At the CHGNet 0.3.0 (machine-learned potential) level, Ca$_2$Pt$_5$AuAl$_4$ (Cmmm) (-0.75% uniaxial deformation along [001]) (remark: without LO-TO splitting) shows a top optical phonon of 330 cm-1.

At the DFT-PBEsol level, NbNiSn (F$\bar{4}$3m) (at p = 3 GPa) (remark: without LO-TO splitting) shows a top optical phonon of 232 cm-1.

At the PET-MAD-S 1.6+D3(BJ) (machine-learned potential) level, Sb4S3SeTe2 (R3m) (+1.8% shear strain between [11-20] and [1-100]) (remark: without LO-TO splitting) shows a top optical phonon of 265 cm-1.

At the MACE-MPA-0 (machine-learned potential) level, AlZrCN (R3m) (remark: without LO-TO splitting) shows a top optical phonon of 622 cm-1.

At the PET-MAD-S 1.6 (machine-learned potential) level, Na$_2$Ag$_2$TiS$_4$ (C222) (remark: without LO-TO splitting) shows a top optical phonon of 406 cm-1.

At the DFT-r2SCAN level, PtGe$_2$ (Pnnm) ((001)-plane biaxial strain: +1%) (remark: without LO-TO splitting) shows a top optical phonon of 248 cm-1.

According to DFT-PBEsol, Pt2CoIn (P4/mmm) (on the lattice of Pt2AuIn) (remark: without LO-TO splitting) has a top optical phonon of 161 cm-1.

According to DFT-r2SCAN, SrBiPO$_6$ (P312) (remark: without LO-TO splitting) has a top optical phonon of 717 cm-1.

At the PET-OMat-S (machine-learned potential) level, IrPtSi2 (Pmc21) (remark: without LO-TO splitting) shows a top optical phonon of 425 cm-1.

At the DFT-PBEsol level, SrPbSn$_2$O$_6$ (R3) (+0.8% uniaxial deformation along [0001]) (remark: without LO-TO splitting) shows a top optical phonon of 584 cm-1.

At the DFT-r2SCAN level, Co3PtN (Pm-3m) (+2% biaxial strain in the (001) plane, other dimensions held) (remark: without LO-TO splitting) shows a top optical phonon of 612 cm-1.

According to PET-MAD-S 1.6 (machine-learned potential), Lu2CS (P63/mmc) (remark: without LO-TO splitting) has a top optical phonon of 534 cm-1.

At the DFT-HSE06 level, spinel Ge$_3$N$_4$ (uniaxially strained by +2% along [001], zero transverse strain) (remark: without LO-TO splitting) shows a top optical phonon of 851 cm-1. Experimentally, unstrained Ge3N4 (Fd-3m) has a highest zone-centre phonon of 856 cm⁻¹ (powder, Raman spectroscopy).

At the DFT-r2SCAN level, stannite Cu2HgSnSe4 (I-42m) (+1.5% uniaxial strain along [110]) (remark: without LO-TO splitting) shows a top optical phonon of 227 cm-1.

According to DFT-HSE06, HfNiCuAl (F$\bar{4}$3m) (remark: without LO-TO splitting) has a top optical phonon of 268 cm-1.

At the DFT-HSE06 level, Ta$_2$Si (P$\bar{3}$m1) (remark: without LO-TO splitting) shows a top optical phonon of 437 cm-1.

At the PET-OMat-S (machine-learned potential) level, Sn$_3$PbSi$_2$ (Imm2) ((100)-plane biaxial strain: +1.2%) (remark: without LO-TO splitting) shows a top optical phonon of 305 cm-1.

According to DFT-PBEsol, CaSb2O6 (C2/m) (remark: without LO-TO splitting) has a top optical phonon of 757 cm-1.

At the DFT-r2SCAN level, Ca$_3$S$_2$Se (P$\bar{3}$m1) ((10$\bar{1}$0)-plane biaxial strain: -3.6%) (remark: without LO-TO splitting) shows a top optical phonon of 326 cm-1.

At the DFT-PBEsol level, LaCuAl$_2$Ga (I4mm) ((001)-plane biaxial strain: +1.5%) (remark: without LO-TO splitting) shows a top optical phonon of 297 cm-1.

At the DFT-r2SCAN level, Cu$_3$TaS$_2$Te$_2$ (Cmm2) (at p = 2 GPa) (remark: without LO-TO splitting) shows a top optical phonon of 408 cm-1.

At the DFT-r2SCAN level, fluorite-type CoSi$_2$ (+2.25% [110]/[001] shear strain) (remark: without LO-TO splitting) shows a top optical phonon of 354 cm-1.

At the DFT (LDA) level, In$_3$AlS$_6$ (R3) (remark: without LO-TO splitting) shows a top optical phonon of 363 cm-1.

According to DFT-PBEsol, Lu$_2$RuAgC (P4/mmm) (remark: without LO-TO splitting) has a top optical phonon of 767 cm-1.